DFT results

rocksalt lithium bromide by PET-OMATPES (a learned potential that was trained on r2SCAN), at its own relaxed structure and not DFT's => formation energy -1.76 eV per atom [expt.: formation enthalpy = -83.9 kcal/mol (NaCl type, 298 K)]
rhombohedral calcium subnitride (Ca2N) [R-3m] by SCAN => formation energy -0.90 eV per atom
gadolinium orthoaluminate perovskite by B3LYP => formation energy -3.58 eV per atom [expt.: formation enthalpy = -1785 kJ/mol (perovskite, 298 K)]
C15 TaV2 by HSEsol => formation energy -0.16 eV per atom
2-manganese tetraphosphide by LDA => formation energy -0.49 eV per atom
monoclinic Re4Si7 [Cm] by r2SCAN+rVV10 => formation energy -0.43 eV per atom
CsCl-type TmCd [Pm-3m] by PBE0 => formation energy -0.35 eV per atom
cubic strontium boride (SrB6) [Pm-3m] by r2SCAN0 => formation energy -0.53 eV per atom [expt.: formation enthalpy = -50.4 kcal/mol (298 K)]
cubic potassium fluoride (KF) [Fm-3m] by rev-vdW-DF2 => formation energy -2.85 eV per atom [expt.: formation enthalpy = -562.4 kJ/mol (298 K)]
monoclinic GaTe [C2/m] by RPBE (remark: it relaxed far from the starting structure) => formation energy -0.42 eV per atom [expt.: formation enthalpy = -78 kJ/mol (298 K, calorimetry)]
orthorhombic Sr2Si5N8 [Pmn21] by r²SCAN => formation energy -1.39 eV per atom
antifluorite lithium sulphide [Fm-3m] by PET-OMATPES (a learned potential that was trained on r2SCAN), at its own relaxed structure and not DFT's => formation energy -1.53 eV per atom [expt.: formation enthalpy = -106.7 kcal/mol (298 K)]
cubic CeRu4Sb12 [Im-3] by PBE+D3 => formation energy -0.35 eV per atom
1T-vanadium(IV) selenide [P-3m1] by vdW-DF2 => formation energy -0.65 eV per atom
rocksalt silver monofluoride [Fm-3m] by rev-vdW-DF2 => formation energy -0.97 eV per atom [expt.: formation enthalpy = -205 kJ/mol (at 298 K, from a thermochemical table)]
B1 lanthanum monophosphide by vdW-DF-cx => formation energy -1.60 eV per atom [expt.: formation enthalpy = -72.2 kcal/mol (NaCl type)]
L12 scandium trialuminide [Pm-3m] by MS2 => formation energy -0.46 eV per atom [expt.: formation enthalpy = -0.451 eV/atom (L12 ordered cubic, 300 K)]
hexagonal Gd5Si3 [P63/mcm] by optB88-vdW => formation energy -0.66 eV per atom
orthorhombic SmBiW2O9 [Pnma] by vdW-DF2 => formation energy -2.65 eV per atom
orthorhombic Dy4GaSbS9 [Aea2] by rVV10 => formation energy -1.63 eV per atom
hexagonal Th7Rh3 [P63mc] by PBE0 => formation energy -0.74 eV per atom [expt.: formation enthalpy = -757.3 kJ/mol, or -0.7849 eV/atom (hexagonal, 298 K)]
L12 PdAu3 [Pm-3m] by vdW-DF3-opt2 => formation energy -0.07 eV per atom [expt.: PdAu3 (alloy, Fm-3m): formation enthalpy = -32 kJ/mol, or -0.082 eV/atom (298 K, direct reaction calorimetry)]
L21 Ru2VGe by PET-OMat (a learned potential that was trained on PBE), at its own relaxed structure and not DFT's => formation energy -0.33 eV per atom
monoclinic TaPt3 [P21/m] by BEEF-vdW => formation energy -0.68 eV per atom